DFT results

crystal; symmetry; system; lab value; theory; remark; result
GeSi3O8; C2/m; +2% uniaxial strain along [001]; -; rigid-ion Morse (force field); -; "energy difference ΔE with respect to the unstrained lattice 3.614 meV/atom; axial stress under uniaxial loading (tensile positive) 6.654 GPa"
Mo3WS8; Imm2; -; -; DFT-LDA; -; formation enthalpy -1.2 eV per atom
In2SSeTe; -; 2D form; -; DFT (PBE); doubtful; WF 5.5 eV
tetragonal MnPtSb; I-4m2, No. 119; -; -; AM05; "not the ground state; doubtful: it includes the strain energy of another functional's geometry"; formation enthalpy -0.1 eV per atom
tetragonal germanium dioxide; -; at 15 GPa; GeO2 (P42/mnm) at ambient pressure: static permittivity 14.5 (single crystal, in the basal plane, infrared reflectance); DFT (PBE); -; static dielectric constant 13
monoclinic BrClV; Cm, No. 8; -; -; DFT-LDA; -; total magnetic moment per atom 0.0 μB per atom
monoclinic HfO6SnSr2; C2/m, No. 12; at 4 GPa; -; MACE-MPA-0 (machine-learned potential); -; volume 13 Å³/atom
monoclinic Au3Pd; C2/m, No. 12; +2.4% biaxial strain in the (100) plane; -; DFT (PBE); doubtful; energy difference ΔE with respect to the unstrained lattice 8.767 meV/atom
hexagonal gadolinium chloride (GdCl3); P63/m, No. 176; +2% uniaxial strain along [0001]; -; DFT-LDA; -; maximum site-projected spin moment 6.934 μ_B
PdRu3Ge2Si2; Pm; on the lattice of PdNi3Ge2Si2; -; r2SCAN meta-GGA; -; density of states within about 0.2 eV of the Fermi energy 0.576 states/eV per atom
MoSSe; -; 2D form; -; HSE06@PBE; doubtful; electron affinity χ 3.9 eV
hexagonal Br2MoP2W; P-6m2, No. 187; at 2 GPa; -; rev-vdW-DF2; -; density of states within about 0.2 eV of the Fermi energy 0.932 states/eV per atom
trigonal As2CdSrZn; P3m1, No. 156; +1% biaxial strain in the (0001) plane; -; DFT (PBEsol); -; "energy difference ΔE with respect to the unstrained lattice 1.676 meV/atom; average in-plane stress (tensile positive) 1.116 GPa"
cubic arsenic (As); Pm-3m, No. 221; -; As (R-3m): volume 21.52 Å³/atom (299 K, diffraction); SCAN; -; volume 20 Å³/atom
In7GaTe4Se4; Pm; -2% uniaxial strain along [100]; -; rev-vdW-DF2; -; volume 32 Å³/atom
orthorhombic CHf2Si; Pmmn, No. 59; at 12 GPa; -; optB88-vdW; -; calculated band gap 0.0 eV
YAgOS; I-4m2; at 4 GPa; -; DFT (PBE); -; "a 5.162 Å; lattice parameter c 10.51 Å; crystal density 5.807 g/cm³; average nearest-neighbor distance ⟨d_NN⟩ 2.464 Å; shortest center-to-vertex distance in the S coordination polyhedron 2.581 Å; distance from S to its farthest first-shell neighbor 2.640 Å"
La2GaAlO6; R-3; on the lattice of In2GaAlO6; -; r2SCAN+rVV10; -; hole effective mass m_h* harmonically averaged over directions 1.166 mₑ
CsCl-type BeNi; -; +1.6% biaxial strain in the (001) plane, other dimensions held; -; LAK; -; "density of states within about 0.2 eV of the Fermi energy 0.455 states/eV per atom; Fermi velocity averaged over the Fermi surface 4.450 10⁵ m/s; energy difference ΔE with respect to the unstrained lattice 5.742 meV/atom; average in-plane stress (tensile positive) 5.763 GPa"
Pb2ZrFeO6; Fm-3m; -; -; DFT (PBE); -; formation enthalpy -1.8 eV per atom
rhombohedral As2O8RbV; R-3, No. 148; -; -; r2SCAN meta-GGA; -; total magnetic moment per atom 0.0 μB per atom
In2CS; P3m1; -1% biaxial strain in the (0001) plane; -; MACE-MPA-0 (machine-learned potential); -; "energy difference ΔE with respect to the unstrained lattice 1.566 meV/atom; average in-plane stress (tensile positive) -1.227 GPa"
orthorhombic MoW; Cmmm, No. 65; -; -; r2SCAN meta-GGA; -; "electronic density of states at the Fermi level N(E_F) 0.463 states/eV per atom; Fermi velocity averaged over the Fermi surface 8.534 10⁵ m/s"
monoclinic iridium ditelluride (IrTe2); C2/m, No. 12; -; IrTe2 (C2): volume 23.77 Å³/atom (100 K, diffraction); r2SCAN meta-GGA; -; volume 24 Å³/atom
SnSSe; -; sheet; -; PBEsol+SOC; -; valence band maximum below the vacuum level 6.1 eV
beta-lithium aluminide; Fd-3m, No. 227; +1.5% biaxial strain in the (001) plane, other dimensions held; -; SevenNet-l3i5 (machine-learned potential); -; "energy difference ΔE with respect to the unstrained lattice 1.972 meV/atom; average in-plane stress (tensile positive) 1.275 GPa"
tetragonal Cs3O8Ta; I-42m, No. 121; -; -; vdW-DF-cx; -; formation enthalpy -1.7 eV per atom
TaNbO5; P2/m; +1.5% shear strain between [001] and [010]; -; r2SCAN meta-GGA; -; "average nearest-neighbor distance ⟨d_NN⟩ 1.934 Å; shortest center-to-vertex distance in the Nb coordination polyhedron 1.863 Å; distance from Nb to its farthest first-shell neighbor 2.094 Å"
rhombohedral Al2NP; R3m, No. 160; -1.2% biaxial strain in the (0001) plane; -; DFT (PBEsol); -; "energy difference ΔE with respect to the unstrained lattice 3.036 meV/atom; average in-plane stress (tensile positive) -2.825 GPa"
trigonal N8Nb3Ta3V2; P3m1, No. 156; -3% uniaxial strain along [11-20]; -; r2SCAN meta-GGA; -; "lattice parameter c 22.66 Å; crystal density 10.61 g/cm³; average nearest-neighbor distance ⟨d_NN⟩ 2.158 Å; shortest center-to-vertex distance in the Nb coordination polyhedron 2.194 Å; distance from Nb to its farthest first-shell neighbor 2.232 Å; average transverse strain 0.596 %"
monoclinic NbW4; C2/m, No. 12; -; -; PET-OMat-S (machine-learned potential); -; compression modulus 269 GPa
cubic Al4N3P; P-43m, No. 215; -; -; PBE+D3(BJ); doubtful; "G_VRH 76.98 GPa; Hill-averaged Young's modulus 197.7 GPa; single-crystal elastic constant C11 219.5 GPa; single-crystal elastic constant C12 118.9 GPa; single-crystal elastic constant C44 102.4 GPa; ν_VRH 0.284"